First-principles data

Crystal; Space group; experiment; Method; Remark; Formation energy per atom [eV atom⁻¹]
ScCo2Pb; Fm-3m, #225; -; DFT (PBEsol); -; -0.14
ZrAl2Ge; I4/mmm, #139; -; hybrid DFT (HSE06); doubtful: it includes the strain energy of another functional's geometry; -0.51
Cu2TlAlS4; I-42m, #121; -; DFT (r2SCAN); -; -0.66
La2B; R-3m, #166; -; SevenNet-l3i5 (machine-learned potential); -; 0.14
SnPbSi2O8; Cmm2; -; DFT-LDA; doubtful: it includes the strain energy of another functional's geometry; -2.22
MgSb2O6; P-31m, #162; MgSb2O6 (bystromite (tetragonal), P42/mnm): formation enthalpy = -1743 kJ/mol (powder, 298.15 K, high-temperature oxide melt solution calorimetry); r2SCAN+D3(BJ)-ATM; -; -1.92
Mg4Pd3In; P4/mmm, #123; -; vdW-DF-C09; -; -0.56
Ti3MoAl2; P-3m1, #164; -; vdW-DF-cx; -; -0.37
Cd2V2O7; C2/m; -; SCAN; doubtful: it includes the strain energy of another functional's geometry; -2.18
PtPbF6; R-3; -; hybrid DFT (HSE06); -; -1.88
WRuAg2; Amm2; -; PET-OMat-S (machine-learned potential); -; 0.58
K4AuCl3; Pm-3m, #221; -; MACE-MPA-0 (machine-learned potential); -; -1.60
KAgAcScSe4; P2/m, #10; -; MACE-MPA-0 (machine-learned potential); -; -1.39
HgIn4As4S; R3m, #160; -; DFT (PBEsol); -; -0.21
SrLaAl2Si2; P-3m1, #164; -; DFT (PBEsol); -; -0.53
VPd3Se4; P-43m, #215; -; DFT (PBEsol); -; -0.40
ScAuTe3; Cmc21, #36; -; HSE06+D3(BJ); -; -0.58
Pt4InGa3Ge4; P-43m, #215; -; MACE-MPA-0 (machine-learned potential); -; -0.45
SrCaMg4In2Sn2; Amm2, #38; -; hybrid DFT (HSE06); -; -0.40
SnGe3S3Te; Pm; -; r2SCAN+rVV10; -; -0.25
Ni6BiSb; Cmmm, #65; -; DFT (r2SCAN); -; 0.09
Ra3CaO4; Cmmm, #65; -; DFT (r2SCAN); -; -2.57
Li2MgPbSe3S; P1, #1; -; hybrid DFT (HSE06); -; -0.96
LiThNTe; R-3m, #166; -; optB88-vdW; -; -1.58